Relaxed structures from a DFT study of interstitial Ru in Sc2O3 (Ia-3)

They can include metastable forms and reference structures, such as a clean host or a free molecule. Learned potentials proposed many of the starting structures, and made any amorphous part.

A periodic cell (O96RuSc64, charge +5, atomic moments summing to 2.8 μB), relaxed in r2SCAN:
161
Lattice="-9.8336 -9.8336 0 -9.8336 0 -9.8336 0 -9.8336 -9.8336" pbc="T T T"
Sc -9.825 -9.84 -19.649
O -11.229 -11.116 -18.725
O -13.856 -13.376 -18.379
O -16.039 -15.681 -18.279
Sc -12.646 -14.743 -17.202
Sc -11.943 -9.838 -17.21
Sc -14.733 -12.31 -16.812
Sc -9.841 -7.415 -16.804
O -16.035 -13.83 -16.135
O -13.463 -10.772 -16.139
O -8.54 -8.892 -16.135
O -15.687 -18.277 -16.031
O -13.8 -16.15 -16.036
O -10.773 -11.225 -16.024
O -18.259 -16.039 -15.668
O -13.347 -13.467 -15.678
O -11.231 -8.542 -15.691
Sc -12.308 -16.886 -14.761
Sc -12.348 -11.913 -14.789
Sc -9.836 -9.782 -14.795
Sc -14.757 -14.76 -14.734
Sc -17.212 -12.641 -14.737
Sc -14.759 -9.843 -14.74
Sc -7.358 -7.723 -14.739
O -13.36 -18.386 -13.811
O -16.13 -16.051 -13.802
O -11.228 -13.438 -13.785
O -8.491 -11.126 -13.807
O -13.359 -8.548 -13.811
O -10.764 -16.137 -13.46
O -15.692 -13.366 -13.458
O -13.82 -11.225 -13.454
O -8.875 -8.449 -13.46
O -10.773 -6.312 -13.466
O -18.391 -13.813 -13.37
O -11.185 -10.671 -13.411
O -13.451 -15.699 -13.349
O -6.203 -8.92 -13.34
O -8.541 -13.746 -13.031
Sc -10.003 -12.115 -12.842
Sc -14.754 -17.21 -12.631
Sc -16.874 -14.762 -12.287
Sc -11.969 -14.797 -12.328
Sc -12.685 -9.817 -12.273
Sc -7.689 -9.814 -12.331
Sc -2.804 -9.844 -12.308
Sc -11.962 -4.923 -12.288
Sc -9.892 -17.293 -11.974
Sc -4.895 -12.252 -11.977
Sc -14.761 -12.295 -11.943
Sc -9.839 -7.386 -11.948
O -11.121 -18.748 -11.239
O -13.37 -13.789 -11.207
O -16.039 -10.776 -11.217
O -6.207 -10.776 -11.175
O -11.119 -8.939 -11.206
O -8.553 -5.897 -11.216
O -8.574 -15.484 -11.099
O -10.566 -13.483 -11.09
O -8.827 -11.551 -11.123
O -18.727 -11.212 -11.108
O -13.82 -8.431 -11.116
O -3.974 -8.449 -11.126
O -5.854 -6.322 -11.114
O -10.812 -3.532 -11.111
Ru -8.624 -13.542 -11.041
O -11.273 -16.099 -10.803
O -16.127 -13.474 -10.77
O -6.634 -13.459 -10.837
O -13.362 -11.118 -10.752
O -3.53 -11.123 -10.791
O -8.432 -8.652 -10.776
O -11.239 -6.221 -10.777
Sc -7.337 -16.887 -9.787
Sc -12.375 -12.609 -9.773
Sc -17.212 -11.959 -9.821
Sc -14.765 -9.84 -9.822
Sc -9.876 -9.79 -9.781
Sc -4.864 -9.788 -9.829
Sc -2.497 -7.78 -9.825
Sc -12.296 -7.729 -9.839
Sc -7.376 -7.046 -9.826
Sc -14.706 -4.968 -9.789
Sc -9.843 -4.927 -9.822
Sc -4.921 -4.934 -9.84
Sc -12.302 -2.802 -9.825
Sc -7.198 -11.74 -9.662
Sc -10.181 -15.098 -9.485
O -8.565 -13.493 -9.098
O -11.22 -11.122 -8.901
O -6.308 -8.559 -8.891
O -16.15 -8.535 -8.885
O -13.371 -6.202 -8.905
O -3.485 -6.201 -8.896
O -8.449 -3.638 -8.852
O -8.863 -16.192 -8.484
O -13.831 -13.343 -8.544
O -15.697 -11.213 -8.531
O -5.754 -11.172 -8.48
O -10.761 -8.454 -8.548
O -0.936 -8.403 -8.548
O -8.888 -6.325 -8.528
O -11.182 -13.779 -8.392
O -8.52 -10.798 -8.438
O -13.464 -8.885 -8.433
O -3.626 -8.892 -8.434
O -6.198 -5.857 -8.437
O -11.138 -3.971 -8.425
O -8.551 -0.939 -8.428
Sc -9.879 -12.255 -7.695
Sc -14.738 -7.392 -7.697
Sc -4.921 -7.373 -7.723
Sc -9.839 -2.46 -7.703
Sc -16.868 -9.838 -7.373
Sc -11.968 -9.821 -7.357
Sc -7.717 -4.924 -7.363
Sc -7.692 -14.809 -7.291
Sc -6.995 -9.794 -7.316
Sc -2.862 -4.925 -7.334
Sc -9.825 -7.381 -7.02
Sc -4.927 -2.441 -7.027
O -8.872 -13.377 -6.295
O -13.467 -10.772 -6.305
O -8.55 -8.906 -6.319
O -1.283 -5.853 -6.347
O -11.117 -5.844 -6.295
O -6.206 -3.958 -6.3
O -10.78 -11.233 -6.213
O -5.854 -8.443 -6.202
O -3.974 -6.316 -6.207
O -8.89 -3.517 -6.097
O -11.232 -8.547 -5.865
O -3.531 -3.624 -5.858
O -6.307 -11.13 -5.844
O -8.459 -6.204 -5.81
O -6.326 -1.286 -5.828
Sc -9.884 -4.96 -4.96
Sc -4.87 -4.921 -4.968
Sc -12.292 -11.952 -4.911
Sc -14.733 -9.818 -4.931
Sc -9.843 -9.849 -4.909
Sc -7.392 -7.77 -4.932
Sc -2.454 -7.027 -4.91
Sc -0.016 -4.909 -4.91
Sc -7.333 -2.773 -4.935
O -6.255 -6.27 -4.078
O -8.449 -11.125 -3.973
O -1.403 -3.635 -3.977
O -8.914 -8.448 -3.631
O -5.858 -3.575 -3.623
O -4.002 -1.41 -3.629
O -11.133 -10.781 -3.535
O -6.212 -8.904 -3.525
O -3.64 -5.859 -3.524
Sc -9.844 -12.296 -2.791
Sc -4.876 -7.433 -2.837
Sc -6.822 -5.087 -2.634
Sc -7.722 -9.846 -2.454
O -3.735 -3.974 -1.399
O -5.878 -6.312 -1.312
O -8.458 -8.455 -0.961

A periodic cell (O48RuSc32, charge +5, net moment 3 μB), relaxed in HSE06 with forces of up to 0.15 eV/Å left:
81
Lattice="0 0 -9.8336 0 9.8336 0 9.8336 0 0" pbc="T T T"
Sc 9.788 0.062 -9.784
Sc 2.488 2.785 -9.807
Sc 4.961 4.853 -9.822
Sc 7.268 7.075 -9.794
Sc 2.624 7.936 -9.692
Sc 9.476 4.578 -9.511
O 1.248 6.184 -9.137
O 3.52 1.311 -8.907
O 6.316 3.644 -8.929
O 8.439 8.559 -8.923
O 8.896 1.416 -8.577
O 5.787 6.314 -8.577
O 6.201 0.967 -8.464
O 0.96 3.489 -8.494
O 3.625 3.989 -8.474
O 4.053 8.533 -8.495
O 1.305 8.887 -8.47
O 8.459 5.894 -8.421
Sc 4.918 2.456 -7.721
Sc 9.774 7.423 -7.718
Sc 7.689 0.02 -7.388
Sc 6.961 4.926 -7.355
Sc 2.819 0.054 -7.345
Sc 2.141 4.861 -7.303
Sc 9.827 2.424 -6.998
Sc 4.913 7.387 -7.015
O 1.285 0.955 -6.327
O 8.544 3.996 -6.348
O 3.619 5.869 -6.32
O 6.192 8.903 -6.324
O 3.969 1.391 -6.225
O 5.866 3.53 -6.235
O 0.959 6.3 -6.227
O 8.873 8.454 -6.244
O 8.432 1.302 -5.899
O 6.296 6.221 -5.887
O 3.511 8.549 -5.853
O 1.378 3.644 -5.82
Sc 9.815 0.048 -4.989
Sc 7.353 2.789 -4.952
Sc 4.958 4.915 -4.984
Sc 9.751 4.89 -4.994
Sc 2.495 7.08 -4.96
Sc 7.312 7.754 -4.985
Sc 4.916 0.017 -4.949
Sc 2.456 2.085 -4.948
O 3.6 3.564 -4.086
O 6.292 1.292 -4.002
O 8.437 6.238 -3.986
O 1.324 8.552 -4.008
O 0.937 1.388 -3.654
O 8.889 3.54 -3.659
O 3.976 6.255 -3.652
O 6.21 3.975 -3.553
O 5.82 8.445 -3.647
O 8.463 8.987 -3.632
O 3.615 0.921 -3.543
O 1.289 5.941 -3.197
Sc 9.659 7.558 -3.037
Sc 4.955 2.412 -2.853
Sc 3.003 4.759 -2.655
Sc 2.145 0.029 -2.528
Sc 6.984 0.014 -2.486
Sc 7.685 4.874 -2.522
Sc 9.761 2.368 -2.174
Sc 4.926 7.428 -2.179
O 8.544 0.887 -1.412
O 6.194 5.894 -1.399
O 3.618 8.909 -1.357
O 5.853 1.395 -1.318
O 3.954 3.536 -1.337
O 1.251 4.204 -1.281
O 9.107 6.178 -1.284
O 1.006 8.095 -1.321
Ru 1.199 6.129 -1.23
O 1.366 1.293 -0.992
O 8.388 3.559 -0.995
O 3.166 6.221 -1.038
O 6.285 8.553 -0.969
Sc 4.948 0.056 -0.014
Sc 7.323 2.062 -0.026

A periodic cell (O48RuSc32, charge +4, net moment 2 μB), relaxed in HSE06:
81
Lattice="0 0 -9.8336 0 9.8336 0 9.8336 0 0" pbc="T T T"
O 3.527 1.304 -8.898
O 6.297 3.671 -8.914
O 1.428 6.189 -8.89
O 8.296 8.505 -8.752
O 8.875 1.41 -8.552
O 3.917 8.449 -8.554
O 0.95 3.523 -8.535
O 3.642 4.004 -8.467
O 6.025 6.569 -8.512
O 1.272 8.928 -8.467
O 6.186 0.999 -8.444
O 8.528 6.011 -8.302
Sc 4.872 2.472 -7.73
Sc 0.269 7.359 -7.722
Sc 2.788 0.052 -7.388
Sc 7.68 0.224 -7.396
Sc 7.069 4.69 -7.353
Sc 2.128 4.863 -7.361
Ru 7.375 7.374 -7.375
Sc 0.044 2.443 -7.018
Sc 4.646 7.388 -7.027
O 6.222 8.736 -6.447
O 1.274 0.91 -6.283
O 8.563 3.916 -6.305
O 3.644 5.82 -6.283
O 3.966 1.392 -6.214
O 5.875 3.504 -6.196
O 0.998 6.299 -6.195
O 8.725 8.18 -6.237
O 6.454 6.243 -5.997
O 1.39 3.611 -5.851
O 3.488 8.559 -5.86
O 8.453 1.243 -5.835
Sc 4.858 0.032 -4.888
Sc 2.455 2.106 -4.912
Sc 7.385 2.779 -4.874
Sc 0.014 4.898 -4.904
Sc 4.889 4.858 -4.885
Sc 2.457 7.01 -4.865
Sc 0.029 0.032 -4.849
Sc 7.343 7.687 -4.644
O 6.281 1.281 -3.999
O 3.541 3.624 -3.981
O 1.382 8.534 -3.97
O 8.432 6.18 -3.925
O 0.931 1.37 -3.623
O 8.9 3.514 -3.621
O 4.002 6.286 -3.631
O 5.809 8.475 -3.624
O 3.62 0.935 -3.541
O 6.213 3.965 -3.53
O 1.297 5.849 -3.528
O 8.541 8.879 -3.511
Sc 4.911 2.455 -2.81
Sc 0.042 7.361 -2.8
Sc 2.106 0.003 -2.455
Sc 7.012 0.058 -2.457
Sc 2.808 4.912 -2.461
Sc 7.738 4.857 -2.458
Sc 0.005 2.46 -2.105
Sc 4.873 7.387 -2.115
O 8.536 0.95 -1.385
O 1.296 3.98 -1.375
O 6.209 5.869 -1.404
O 3.618 8.9 -1.388
O 5.849 1.4 -1.294
O 3.985 3.546 -1.293
O 8.941 6.274 -1.291
O 0.914 8.461 -1.284
O 6.318 8.568 -0.991
O 1.375 1.291 -0.934
O 8.468 3.634 -0.916
O 3.535 6.213 -0.946
Sc 7.407 7.061 -0.272
Sc 4.887 4.883 -0.065
Sc 2.459 7.737 -0.051
Sc 4.902 0.016 -0.012
Sc 0.027 0.057 -0.031
Sc 7.364 2.135 -0.041
Sc 2.46 2.808 -0.003
Sc 0.058 4.883 -0.028

A periodic cell (O48RuSc32, charge +3, net moment 1 μB), relaxed in HSE06:
81
Lattice="0 0 -9.8336 0 9.8336 0 9.8336 0 0" pbc="T T T"
O 3.526 1.296 -8.899
O 6.282 3.629 -8.921
O 1.416 6.202 -8.887
O 8.331 8.519 -8.77
O 3.941 8.439 -8.553
O 8.888 1.415 -8.546
O 0.946 3.534 -8.536
O 3.634 3.996 -8.46
O 5.979 6.418 -8.519
O 1.286 8.92 -8.467
O 6.196 0.974 -8.44
O 8.519 5.978 -8.329
Sc 4.876 2.455 -7.735
Sc 0.205 7.379 -7.716
Sc 2.797 0.033 -7.384
Sc 7.716 0.204 -7.369
Sc 7.033 4.71 -7.38
Sc 2.119 4.881 -7.365
Ru 7.375 7.374 -7.374
Sc 0.04 2.46 -7.013
Sc 4.711 7.368 -7.033
O 6.23 8.77 -6.42
O 1.282 0.918 -6.29
O 8.552 3.941 -6.309
O 3.63 5.828 -6.283
O 3.97 1.381 -6.213
O 5.862 3.5 -6.202
O 0.974 6.309 -6.196
O 8.771 8.331 -6.23
O 6.418 6.229 -5.979
O 1.391 3.619 -5.85
O 3.5 8.546 -5.863
O 8.467 1.285 -5.828
Sc 0.019 0.017 -4.873
Sc 4.874 0.018 -4.898
Sc 2.456 2.103 -4.913
Sc 7.384 2.796 -4.883
Sc 0.008 4.907 -4.908
Sc 4.898 4.873 -4.897
Sc 2.456 7.013 -4.875
Sc 7.37 7.715 -4.712
O 6.29 1.281 -3.997
O 3.543 3.623 -3.983
O 1.382 8.535 -3.97
O 8.44 6.196 -3.941
O 0.932 1.373 -3.623
O 8.899 3.524 -3.62
O 3.998 6.289 -3.633
O 5.83 8.466 -3.63
O 3.624 0.931 -3.543
O 6.213 3.97 -3.534
O 1.296 5.85 -3.525
O 8.546 8.886 -3.499
Sc 4.915 2.455 -2.812
Sc 0.034 7.365 -2.796
Sc 2.103 0.001 -2.457
Sc 7.014 0.04 -2.455
Sc 2.811 4.913 -2.46
Sc 7.736 4.875 -2.46
Sc 0.001 2.46 -2.103
Sc 4.882 7.384 -2.119
O 8.537 0.945 -1.381
O 1.292 3.984 -1.372
O 6.203 5.862 -1.416
O 3.619 8.898 -1.391
O 5.85 1.391 -1.295
O 3.984 3.543 -1.292
O 8.92 6.282 -1.285
O 0.919 8.459 -1.282
O 6.31 8.552 -0.975
O 1.373 1.291 -0.932
O 8.459 3.633 -0.918
O 3.534 6.212 -0.946
Sc 7.38 7.033 -0.204
Sc 0.018 0.042 -0.019
Sc 4.908 0.006 -0.008
Sc 7.366 2.118 -0.032
Sc 2.46 2.811 -0.002
Sc 0.042 4.896 -0.018
Sc 4.897 4.897 -0.042
Sc 2.46 7.735 -0.04

A periodic cell (O48RuSc32, charge +2), relaxed in HSE06:
81
Lattice="0 0 -9.8336 0 9.8336 0 9.8336 0 0" pbc="T T T"
O 3.526 1.295 -8.898
O 6.287 3.617 -8.913
O 1.415 6.202 -8.889
O 8.393 8.52 -8.801
O 3.951 8.442 -8.552
O 8.889 1.414 -8.546
O 0.943 3.535 -8.537
O 3.632 3.991 -8.454
O 5.948 6.356 -8.52
O 1.298 8.913 -8.463
O 6.197 0.964 -8.443
O 8.521 5.947 -8.392
Sc 4.885 2.454 -7.735
Sc 0.164 7.375 -7.719
Sc 2.8 0.026 -7.382
Sc 7.719 0.162 -7.373
Sc 7.03 4.752 -7.377
Sc 2.115 4.888 -7.367
Ru 7.375 7.374 -7.374
Sc 0.031 2.461 -7.014
Sc 4.752 7.372 -7.03
O 6.228 8.801 -6.357
O 1.284 0.923 -6.295
O 8.552 3.951 -6.306
O 3.618 5.835 -6.287
O 3.973 1.38 -6.212
O 5.86 3.501 -6.203
O 0.964 6.306 -6.197
O 8.802 8.393 -6.228
O 1.39 3.619 -5.851
O 6.357 6.228 -5.947
O 3.501 8.546 -5.861
O 8.463 1.297 -5.836
Sc 0.007 0.006 -4.893
Sc 4.894 0.006 -4.909
Sc 2.458 2.1 -4.914
Sc 7.383 2.8 -4.889
Sc 0.003 4.913 -4.912
Sc 4.909 4.894 -4.91
Sc 2.455 7.013 -4.884
Sc 7.373 7.719 -4.753
O 6.296 1.284 -3.992
O 3.542 3.624 -3.984
O 8.443 6.197 -3.951
O 1.381 8.536 -3.974
O 0.931 1.374 -3.624
O 8.899 3.525 -3.62
O 3.993 6.294 -3.632
O 5.837 8.462 -3.618
O 3.625 0.931 -3.541
O 6.212 3.973 -3.535
O 1.296 5.85 -3.526
O 8.546 8.888 -3.501
Sc 4.915 2.457 -2.815
Sc 0.027 7.366 -2.801
Sc 2.101 0.001 -2.459
Sc 7.013 0.031 -2.454
Sc 2.815 4.914 -2.458
Sc 7.736 4.884 -2.461
Sc 0.001 2.458 -2.1
Sc 4.889 7.382 -2.115
O 8.537 0.941 -1.38
O 1.291 3.984 -1.374
O 6.203 5.86 -1.415
O 3.619 8.898 -1.39
O 5.85 1.39 -1.295
O 3.984 3.541 -1.291
O 8.913 6.286 -1.297
O 0.923 8.454 -1.284
O 6.307 8.551 -0.964
O 1.375 1.29 -0.932
O 8.454 3.631 -0.923
O 3.535 6.211 -0.942
Sc 7.376 7.029 -0.163
Sc 0.007 0.022 -0.006
Sc 4.913 0.002 -0.003
Sc 7.367 2.114 -0.026
Sc 2.458 2.814 -0.001
Sc 0.021 4.909 -0.007
Sc 4.91 4.908 -0.022
Sc 2.462 7.735 -0.032

A periodic cell (O48RuSc32, charge +1, net moment 1 μB), relaxed in HSE06:
81
Lattice="0 0 -9.8336 0 9.8336 0 9.8336 0 0" pbc="T T T"
Sc 0.002 0.007 -9.831
Sc 9.832 4.923 -9.83
Sc 4.921 9.825 -9.828
O 3.528 1.284 -8.9
O 6.277 3.579 -8.924
O 1.4 6.211 -8.884
O 8.428 8.525 -8.814
O 5.769 6.215 -8.587
O 3.954 8.444 -8.554
O 8.902 1.415 -8.54
O 0.928 3.544 -8.537
O 3.611 3.96 -8.454
O 1.307 8.915 -8.458
O 6.211 0.94 -8.44
O 8.49 5.912 -8.431
Sc 4.891 2.437 -7.741
Sc 0.133 7.4 -7.695
Sc 2.807 0.018 -7.377
Sc 7.758 0.142 -7.351
Sc 6.991 4.773 -7.399
Sc 2.109 4.896 -7.372
Ru 7.375 7.374 -7.374
Sc 4.783 7.348 -7.054
Sc 0.025 2.478 -7.008
O 1.305 0.955 -6.295
O 8.538 3.974 -6.309
O 3.609 5.832 -6.291
O 6.259 8.836 -6.317
O 3.988 1.37 -6.212
O 5.847 3.5 -6.208
O 0.962 6.304 -6.195
O 8.981 8.533 -6.161
O 6.322 6.223 -5.935
O 3.516 8.537 -5.865
O 8.473 1.335 -5.826
O 1.388 3.63 -5.849
Sc 0.026 0.033 -4.883
Sc 2.472 2.106 -4.916
Sc 7.379 2.815 -4.899
Sc 4.914 4.908 -4.918
Sc 9.829 4.923 -4.921
Sc 2.454 7.021 -4.892
Sc 4.917 9.825 -4.918
Sc 7.418 7.746 -4.792
O 6.309 1.282 -3.988
O 3.546 3.626 -3.995
O 8.449 6.208 -3.958
O 1.406 8.549 -3.949
O 0.97 1.415 -3.602
O 8.897 3.532 -3.62
O 3.983 6.298 -3.639
O 5.857 8.451 -3.617
O 3.641 0.925 -3.542
O 6.211 3.974 -3.537
O 1.291 5.856 -3.527
O 8.558 8.899 -3.482
Sc 4.916 2.45 -2.822
Sc 0.026 7.376 -2.793
Sc 2.802 4.902 -2.467
Sc 7.734 4.897 -2.465
Sc 2.113 0.012 -2.45
Sc 7.016 0.018 -2.45
Sc 0 2.465 -2.093
Sc 4.89 7.372 -2.123
O 8.539 0.94 -1.379
O 1.275 3.99 -1.373
O 6.191 5.849 -1.433
O 3.625 8.893 -1.389
O 5.852 1.382 -1.295
O 3.945 3.5 -1.313
O 8.893 6.297 -1.298
O 0.933 8.45 -1.277
O 3.51 6.198 -0.966
O 6.301 8.54 -0.957
O 1.37 1.288 -0.92
O 8.441 3.632 -0.928
Sc 7.331 7.002 -0.124
Sc 7.371 2.099 -0.017
Sc 2.444 2.808 0.001
Sc 4.89 4.882 -0.032
Sc 2.462 7.727 -0.024

A periodic cell (O48RuSc32), relaxed in HSE06:
81
Lattice="0 0 -9.8336 0 9.8336 0 9.8336 0 0" pbc="T T T"
Sc 2.477 2.834 -9.827
Sc 4.95 4.93 -9.805
Sc 9.822 4.929 -9.83
Sc 4.934 9.819 -9.82
O 8.64 8.636 -9.195
O 3.541 1.298 -8.895
O 6.318 3.628 -8.864
O 1.414 6.213 -8.916
O 8.916 1.444 -8.579
O 6.22 0.959 -8.457
O 0.937 3.539 -8.538
O 3.996 8.435 -8.52
O 1.365 8.938 -8.484
O 3.636 3.989 -8.427
O 8.522 5.951 -8.439
O 5.9 6.308 -8.443
Sc 0.112 7.42 -7.805
Sc 4.915 2.455 -7.732
Sc 7.771 0.074 -7.488
Sc 2.833 0.006 -7.376
Sc 2.084 4.909 -7.374
Ru 7.38 7.383 -7.385
Sc 6.978 4.859 -7.249
Sc 0.003 2.464 -7.017
Sc 4.813 7.326 -6.941
O 1.28 0.926 -6.322
O 8.53 3.96 -6.292
O 3.551 5.809 -6.267
O 8.856 8.448 -6.311
O 6.231 8.802 -6.316
O 3.98 1.377 -6.211
O 5.834 3.474 -6.168
O 0.922 6.313 -6.228
O 8.434 1.292 -5.882
O 1.377 3.616 -5.854
O 3.505 8.534 -5.834
O 6.094 6.112 -5.535
Sc 2.439 2.078 -4.921
Sc 7.361 2.78 -4.886
Sc 4.814 4.833 -4.856
Sc 9.818 4.927 -4.928
Sc 2.422 7.001 -4.897
Sc 4.927 9.819 -4.919
Sc 9.801 9.816 -4.943
Sc 7.313 7.632 -4.826
O 6.301 1.264 -3.975
O 8.454 6.183 -3.951
O 1.358 8.534 -4.013
O 3.44 3.567 -3.884
O 0.916 1.364 -3.663
O 3.631 0.901 -3.558
O 8.885 3.525 -3.632
O 3.911 6.289 -3.58
O 5.824 8.455 -3.606
O 6.178 3.909 -3.473
O 1.271 5.845 -3.53
O 8.53 8.872 -3.538
Sc 4.892 2.43 -2.777
Sc 0.01 7.377 -2.811
Sc 7.037 0.011 -2.46
Sc 7.712 4.9 -2.46
Sc 2.118 9.822 -2.497
Sc 2.795 4.925 -2.416
Sc 0.022 2.481 -2.135
Sc 4.904 7.371 -2.11
O 8.57 1.001 -1.44
O 1.284 4.011 -1.356
O 6.218 5.874 -1.382
O 3.644 8.903 -1.385
O 5.865 1.388 -1.283
O 4 3.549 -1.25
O 8.924 6.292 -1.315
O 0.999 8.456 -1.334
O 1.472 1.344 -1.026
O 6.297 8.562 -0.969
O 8.448 3.65 -0.942
O 3.559 6.213 -0.902
Sc 0.094 0.075 -0.059
Sc 7.434 7.106 -0.104
Sc 7.386 2.137 -0.028
Sc 2.497 7.748 -0.019

A periodic cell (O48RuSc32, charge +5, net moment 3 μB), relaxed in DD-RSH-CAM with forces of up to 0.15 eV/Å left:
81
Lattice="0 0 -9.8336 0 9.8336 0 9.8336 0 0" pbc="T T T"
Sc 9.782 0.068 -9.776
Sc 2.49 2.788 -9.803
Sc 4.967 4.844 -9.815
Sc 7.257 7.078 -9.783
Sc 2.624 7.948 -9.7
Sc 9.478 4.579 -9.512
O 1.23 6.194 -9.155
O 3.521 1.314 -8.906
O 6.311 3.639 -8.923
O 8.442 8.554 -8.918
O 8.89 1.411 -8.571
O 5.786 6.307 -8.571
O 6.203 0.967 -8.466
O 0.957 3.495 -8.487
O 3.62 3.986 -8.475
O 4.049 8.534 -8.496
O 1.303 8.889 -8.478
O 8.454 5.891 -8.428
Sc 4.917 2.451 -7.72
Sc 9.77 7.423 -7.721
Sc 7.687 0.018 -7.383
Sc 6.961 4.926 -7.352
Sc 2.821 0.054 -7.346
Sc 2.144 4.851 -7.291
Sc 9.825 2.419 -6.994
Sc 4.915 7.391 -7.016
O 1.288 0.955 -6.324
O 8.538 3.99 -6.345
O 3.616 5.872 -6.312
O 6.195 8.901 -6.32
O 3.967 1.387 -6.228
O 5.866 3.532 -6.236
O 0.962 6.29 -6.232
O 8.873 8.456 -6.247
O 8.432 1.304 -5.899
O 6.292 6.222 -5.888
O 3.518 8.545 -5.857
O 1.373 3.639 -5.82
Sc 4.918 0.019 -4.951
Sc 9.812 0.048 -4.992
Sc 7.351 2.787 -4.951
Sc 4.959 4.912 -4.981
Sc 9.743 4.882 -5.001
Sc 2.501 7.082 -4.965
Sc 7.313 7.755 -4.986
Sc 2.457 2.084 -4.948
O 3.6 3.563 -4.082
O 6.287 1.295 -4
O 8.445 6.237 -3.988
O 1.324 8.55 -4.016
O 8.886 3.542 -3.653
O 3.611 0.924 -3.551
O 0.938 1.379 -3.649
O 6.214 3.973 -3.555
O 3.983 6.257 -3.65
O 5.824 8.452 -3.645
O 8.463 8.982 -3.633
O 1.299 5.949 -3.187
Sc 9.668 7.558 -3.048
Sc 4.953 2.413 -2.854
Sc 3.015 4.768 -2.657
Sc 2.148 0.033 -2.534
Sc 6.984 0.015 -2.49
Sc 7.688 4.87 -2.523
Sc 9.75 2.358 -2.177
Sc 4.932 7.435 -2.181
O 8.539 0.887 -1.406
O 6.2 5.897 -1.388
O 3.616 8.916 -1.356
O 5.855 1.392 -1.321
O 3.956 3.546 -1.337
O 1.262 4.222 -1.264
O 9.123 6.162 -1.295
O 1.014 8.086 -1.331
Ru 1.2 6.132 -1.231
O 1.356 1.3 -0.996
O 8.394 3.554 -0.991
O 3.156 6.232 -1.047
O 6.279 8.55 -0.97
Sc 4.948 0.06 -0.011
Sc 7.319 2.062 -0.025

A periodic cell (O48RuSc32, charge +4, net moment 2 μB), relaxed in DD-RSH-CAM:
81
Lattice="0 0 -9.8336 0 9.8336 0 9.8336 0 0" pbc="T T T"
O 3.528 1.305 -8.895
O 6.292 3.673 -8.911
O 1.423 6.191 -8.888
O 8.286 8.504 -8.746
O 8.875 1.406 -8.551
O 3.91 8.457 -8.553
O 6.186 1.008 -8.452
O 0.953 3.528 -8.534
O 3.639 4.001 -8.474
O 6.033 6.585 -8.508
O 1.269 8.922 -8.47
O 8.523 6.014 -8.291
Sc 4.869 2.472 -7.73
Sc 0.269 7.353 -7.716
Sc 2.785 0.052 -7.389
Sc 7.675 0.231 -7.401
Sc 2.131 4.862 -7.36
Ru 7.375 7.374 -7.375
Sc 7.074 4.684 -7.348
Sc 0.047 2.443 -7.019
Sc 4.647 7.395 -7.033
O 6.227 8.733 -6.458
O 1.277 0.913 -6.275
O 8.563 3.907 -6.297
O 3.647 5.826 -6.28
O 3.963 1.387 -6.215
O 5.875 3.508 -6.198
O 1.006 6.292 -6.196
O 8.717 8.163 -6.241
O 6.464 6.244 -6.003
O 1.388 3.609 -5.854
O 3.493 8.557 -5.861
O 8.458 1.241 -5.838
Sc 4.851 0.033 -4.882
Sc 2.455 2.108 -4.913
Sc 7.386 2.777 -4.872
Sc 0.018 4.894 -4.901
Sc 4.885 4.851 -4.884
Sc 2.457 7.011 -4.863
Sc 0.033 0.041 -4.838
Sc 7.348 7.68 -4.642
O 6.275 1.282 -3.998
O 3.544 3.619 -3.979
O 1.377 8.533 -3.966
O 8.44 6.181 -3.915
O 0.935 1.369 -3.616
O 8.897 3.518 -3.618
O 4 6.28 -3.63
O 5.814 8.476 -3.63
O 3.616 0.937 -3.544
O 6.215 3.961 -3.534
O 1.299 5.851 -3.53
O 8.54 8.878 -3.517
Sc 4.912 2.453 -2.81
Sc 0.044 7.361 -2.797
Sc 2.109 0.002 -2.452
Sc 7.013 0.058 -2.459
Sc 2.807 4.913 -2.464
Sc 7.737 4.856 -2.457
Sc 0.004 2.461 -2.105
Sc 4.872 7.388 -2.118
O 8.534 0.953 -1.381
O 1.3 3.977 -1.372
O 6.21 5.87 -1.398
O 3.617 8.897 -1.385
O 5.852 1.397 -1.297
O 3.981 3.546 -1.299
O 8.936 6.272 -1.286
O 0.917 8.468 -1.285
O 6.31 8.567 -1
O 1.372 1.295 -0.936
O 8.475 3.632 -0.918
O 3.539 6.214 -0.95
Sc 7.401 7.068 -0.273
Sc 4.882 4.874 -0.077
Sc 2.459 7.736 -0.052
Sc 4.898 0.02 -0.015
Sc 0.031 0.063 -0.032
Sc 7.364 2.137 -0.043
Sc 2.461 2.806 -0.003
Sc 0.065 4.882 -0.033
